Q: What does r²SCAN give for the (10-15) face of trigonal Ge1 Li3 S2 (P-3m1) (remark: may be polar)?
A: The surface formation energy is 0.54 J m-2.

Q: What does r²SCAN give for monoclinic Ag2 Nb1 O3 (P2_1/c)?
A: The formation energy per atom is -1.74 eV/atom.

Q: What does r2SCAN+rVV10 give for hexagonal Co2 Nb1 Te6 (P6_3/mmc)?
A: The formation energy per atom is -0.29 eV/atom.

Task: estimate the HSE result for Mg2V3O8 (P63mc).
Answer: calculated smallest direct gap 2.41 eV, D_calc 4.01 g/cm3 and E_compound − E_competing phases 79 meV per atom

Q: What does r²SCAN give for monoclinic Al2 Mn2 O7 (P2/m)?
A: The D_calc is 4.35 g/cm3, the E_compound − E_competing phases is 16 meV per atom and the atomisation energy per atom is 5.63 eV/atom.

Task: estimate the r²SCAN result for tetragonal Ga1 Ir2 Mn7 (I4_1/amd).
Answer: shear modulus 76 GPa and elastic modulus 186 GPa

Q: What does r²SCAN give for Ni4GaAl2 (I4/mmm)?
A: The shear modulus is 51 GPa and the elastic modulus is 139 GPa.

Task: estimate the HSE result for Ruddlesden-Popper Sr3Fe2O6 (I4/mmm).
Answer: formation energy per atom -2.42 eV/atom
As measured, it has a formation enthalpy of -684.6 kcal/mol (298 K).

Q: What does r²SCAN give for the (100) face of cubic C4 Pa3 (I-43d)?
A: The surface formation energy is 0.89 J m-2.

Task: estimate the r2SCAN+rVV10 result for tetragonal Ca2 S4 Sn1 (P-4).
Answer: D_calc 2.89 g/cm3, E_compound − E_competing phases 82 meV per atom and atomisation energy per atom 4.45 eV/atom
Experimentally, Ca2 S4 Sn1 (orthorhombic, Pnma) has a density of 2.9256 g/cm³ (calculated from X-ray cell).

Task: estimate the r²SCAN result for monoclinic Cu4 O4 Zr1 (P2/c).
Answer: average volume per atom 13.8 A^3/atom

Q: What does r²SCAN give for cubic Os3 Zr1 (Pm-3m)?
A: The net spin moment is 0.00 μB/atom.

Task: estimate the r2SCAN+rVV10 result for monoclinic Au1 Ga3 O6 (P2/m).
Answer: D_calc 7.02 g/cm3, E_compound − E_competing phases 45 meV per atom and atomisation energy per atom 4.61 eV/atom

Task: estimate the r²SCAN result for the (111) surface of tetragonal Mo5Si3 (I4/mcm).
Answer: surface formation energy 2.60 J m-2

Q: What does r2SCAN+rVV10 give for wurtzite beryllia (P6_3mc)?
A: The average volume per atom is 6.8 A^3/atom.
Experiment gives BeO (P63mc) a volume of 6.90 Å³/atom (diffraction).

Task: estimate the HSE result for monoclinic La5 P3 Te1 (C2/m).
Answer: D_calc 5.57 g/cm3 and E_compound − E_competing phases 27 meV per atom

Task: estimate the HSE result for cubic Ba3 Pb1 Se4 (Pm-3m).
Answer: calculated smallest direct gap 2.09 eV and calculated SOC-corrected band gap 0.95 eV

Task: estimate the r²SCAN result for monoclinic C2 Pd3 (C2/m).
Answer: formation energy per atom 0.07 eV/atom

Q: What does r²SCAN give for the (331) surface of Rh2CoGa (Fm-3m)?
A: The surface formation energy is 2.08 J m-2.

Q: What does r2SCAN+rVV10 give for triclinic C2 Hf1 O5 (P-1) (no spin)?
A: The formation energy per atom is -2.12 eV/atom.

Task: estimate the r2SCAN+rVV10 result for monoclinic Ge3 O5 (P2_1/c).
Answer: net spin moment 0.00 μB/atom

Task: estimate the r²SCAN result for monoclinic Ba1 O7 Te2 (C2/c).
Answer: ε∞ (r2SCAN) 4.10

Task: estimate the r2SCAN+U result for orthorhombic Fe1 O5 Ru1 Sc1 (Cmc2_1).
Answer: net spin moment 0.00 μB/atom

Q: What does r²SCAN give for monoclinic Mg1 N6 Ni1 Ti4 (P2_1/m)?
A: The average volume per atom is 10.2 A^3/atom.

Task: estimate the r²SCAN result for cubic H6 Li1 Mn1 Na2 (Fm-3m).
Answer: D_calc 2.04 g/cm3, E_compound − E_competing phases 5 meV per atom and atomisation energy per atom 2.34 eV/atom

Task: estimate the r²SCAN result for Ga2V2S5 (R-3m).
Answer: calculated electronic band gap 0.45 eV

Q: What does r2SCAN+U give for CuNi2CrO6 (P1)?
A: The calculated electronic band gap is 0.00 eV.

Task: estimate the r²SCAN result for MnCo3Ga12 (Amm2).
Answer: calculated electronic band gap 0.00 eV

Q: What does r²SCAN give for cubic Be1 Co2 Ti1 (Fm-3m)?
A: The net spin moment is 0.00 μB/atom.

Task: estimate the r²SCAN result for monoclinic B2 Na4 O5 (C2/c).
Answer: bulk modulus B0 58 GPa

Task: estimate the r2SCAN+rVV10 result for CuNiCoSnS4 (Cm).
Answer: average volume per atom 16.7 A^3/atom

Task: estimate the r²SCAN result for cubic Al1 Au6 Si1 (Fm-3m).
Answer: D_calc 15.13 g/cm3, E_compound − E_competing phases 197 meV per atom, atomisation energy per atom 3.54 eV/atom and DOS at the Fermi level 0.32 per eV per atom